DFT results

## Na₂ThAs₂ in #194
r2SCAN results
total magnetic moment per atom: 0.00 Bohr magnetons per atom

## IrTaO₄ in #109
r2SCAN results
volume per atom: 11.3 Å^3/atom

## TlPb₂Cl₂F₅ in #12
r2SCAN+rVV10 results
volume per atom: 20.3 Å^3/atom

## rocksalt PaC
r2SCAN+rVV10 results
volume per atom: 16.3 Å^3/atom

## cation-first junction between GaInPSb and underlying InAs held at −0.5% strain
VASP (PBE) results
remark: positive if it keeps its carrier in the second material
valence-band offset ΔE_v: -0.304 eV
CBO: 0.324 eV

## MgHfN₂ in #166
r2SCAN+rVV10 results
total magnetic moment per atom: 0.00 Bohr magnetons per atom

## ZrNBr in #59, (001) face
r2SCAN+rVV10 results
semi-local DFT electron affinity (EA): 4.38 eV
ionization energy (IE) calculated with a semilocal XC functional: 6.62 eV

## cubic Li₃Bi in #225
HSE06 results
calculated VBM–CBM gap: 0.81 eV
expt.: band gap = 0.7 eV (thermal gap)

## LuOF in P4/nmm
r2SCAN+D4 results
density: 9.26 g/cm^3

## UOTe in #129
HSE06 results
volume per atom: 20.0 Å^3/atom
expt.: volume = 20.12 Å³/atom (diffraction)

## Ag2WS4 in I-42m
r2SCAN results
total magnetic moment per atom: 0.00 Bohr magnetons per atom

## α-ScO(OH) in Pnma
r2SCAN results
density: 3.27 g/cm^3
decomposition energy ΔE_d (compound minus competing phases): -7 meV per atom
cohesive energy of the solid: 5.83 eV atom⁻¹
expt.: ScO(OH) (orthorhombic, Cmcm): density = 3020 kg/m³

## YbPtGe in #62, (101) face
r2SCAN+rVV10 results
surface energy per unit area: 1.29 J m-2

## CsSb₂F₇ in #15
r2SCAN results
density: 4.62 g/cm^3
decomposition energy ΔE_d (compound minus competing phases): -9 meV per atom
cohesive energy of the solid: 3.85 eV atom⁻¹

## 4H-SiC:Al ([Al] = 10^19.95 cm⁻³, growth temperature 1900 °C, anion share 1)
HSE06 defect energies with charge correction results
acceptor energy level: 0.213 eV

## LaCoNi₃Zn in #187
r2SCAN results
formation energy per atom: -0.20 eV atom⁻¹

## alpha-BeSO₄
r2SCAN results
calculated direct band gap: 8.08 eV

## KCaP in #62
r2SCAN+rVV10 results
volume per atom: 28.0 Å^3/atom

## TbTh₂Al₆ in #191
r2SCAN results
density: 6.47 g/cm^3
density of states at the Fermi energy: 0.205 per eV per atom

## VNiPt7Cu in Pm
r2SCAN results
volume per atom: 14.4 Å^3/atom

## Si with 15% Ge, doped with 10^18.4 cm⁻³ B, grown at 900 °C with 10^−4 bar of hydrogen, annealed at 900 °C
VASP (PBEsol with hybrid band edges) results
remark: an upper limit
log10 of the compensating charge concentration in cm⁻³: 12

## Cu with 0.12% In, 150 nm grains and Σ5(100) twist boundaries
VASP (PBEsol) with Borisov's relation results
E_a of the host metal in the covered GB: 1.12 eV
solute concentration in the grain interior: 0.073 at%
E_seg: -0.681 eV
log10 lifetime (h): 4.70

## BaZn2F6 in C2/m
a learned potential, on slabs that it relaxed and DFT didn't results
Wulff-averaged surface energy from slabs optimized by a machine learning interatomic potential without DFT relaxation: 0.43 J m-2
area fraction of the dominant facet family in the Wulff shape (MLIP-relaxed slabs, no DFT relaxation): 45 %
flatness of the equilibrium crystal shape from slabs relaxed with a machine-learning potential rather than DFT: 1.03
equilibrium crystal shape (ECS) elongation from MLFF-relaxed slabs without DFT relaxation: 1.63
Wulff particle sphericity Ψ (surface slabs relaxed by a machine-learning force field, not DFT): 0.87

## Cu₂HfCl₆ in #147
rev-vdW-DF2 results
density: 4.18 g/cm^3
decomposition energy ΔE_d (compound minus competing phases): 20 meV per atom

## crystal of GaP with zinc doping of 10^17.6 per cm³, thermally annealed at 500 °C following 900 °C growth at anion share 0.3 under hydrogen at 10^−2 bar
HSE (33% exact exchange) defect energies in mass action results
log10 hole carrier concentration (cm-3): 17.52
μ − μ_sat: -0.696 eV

## ordered Ba₀.₅Ca₁.₅Sb in #129
PBE results
density: 3.96 g/cm^3
decomposition energy ΔE_d (compound minus competing phases): 7 meV per atom
cohesive energy of the solid: 3.09 eV atom⁻¹
density of states at the Fermi energy: 0.14 per eV per atom

## HfGaSb in P4/nmm
r2SCAN results
volume per atom: 21.2 Å^3/atom

## NdMg₂Rh in #63
r2SCAN results
volume per atom: 22.3 Å^3/atom

## NiInAsO₆ in #149
r2SCAN+rVV10 results
volume per atom: 10.2 Å^3/atom

## Mg₄Nb₂O₉ in #165, neutral O vacancy (V_O), O-rich
r2SCAN results
E_f: 6.11 eV

## YOBr in Pmmn
rev-vdW-DF2 results
total magnetic moment per atom: 0.00 Bohr magnetons per atom

## Si with 7.5×10¹⁴ cm⁻³ Sb at −0.1% strain
effective-mass theory with HSE06 parameters and dopant level, in ionisation statistics results
freeze-out temp.: 58.0 K